First-principles data

alpha-Sn (Fd-3m), (001) surface, 8.3 Å film, hydrogen-capped by revPBE → ionization potential 4.93 eV
silicon-III(110), H-passivated thin film, t = 14.1 Å by RPBE → ionization potential 4.24 eV
beta-NaFeO2-type lithium gallium sulfide(110), 10.1 Å thick by LDA → ionization potential 5.42 eV
InO₄ScZn(112̄0) (R3m, #160), 6.8 Å thick by GGA-PBEsol → ionization potential 5.48 eV
S₄Se₂Zr₃ (P1̄, #2), two-dimensional (2D) nanosheet, 1 ML by HSE06@PBE → ionization potential 6.64 eV
MgHg2Te3 (I-4m2), (100) surface, 9.2 Å film by r²SCAN → ionization potential 5.42 eV
HZO(010) (Pmmn, #59), 5.4 Å thick by HSE06@PBE → ionization potential 6.07 eV
rutile titania(100) (P4₂/mnm, #136), 9.2 Å thick by GGA-PBEsol → ionization potential 7.70 eV; vs experiment: TiO2 (P42/mnm): ionisation energy 7.67 eV (single crystal, (110) face, UPS work function plus XPS valence-band edge)
hexagonal-diamond germanium(101̄0), H-passivated thin film, t = 17.3 Å by GGA-PBE → ionization potential 4.15 eV
As₂Ga₂InSb(112̄0) (P3m1, #156), 8.6 Å thick by GGA-PBE → ionization potential 4.78 eV
rutile germania(001) (P4₂/mnm, #136), 7.2 Å thick by GGA-PBEsol → ionization potential 7.00 eV
BiSb (R3m), (11-20) surface, 4.5 Å film by PBE0@PBE (remark: doubtful: the step to a band edge, which was taken from another method's bands, may not hold here) → ionization potential 4.69 eV
wurtzite InN (P63mc), (11-20) surface, 5.3 Å film by GGA-PBEsol → ionization potential 5.29 eV
SnHfO4 (I41md), (110) surface, 4.8 Å film by revPBE → ionization potential 7.46 eV
As₂Ga₃P(101̄0) (P6₃mc, #186), 3.4 Å thick by GGA-PBE → ionization potential 5.28 eV
In₃NPSb(112̄0) (P3m1, #156), 8.1 Å thick by r²SCAN → ionization potential 4.75 eV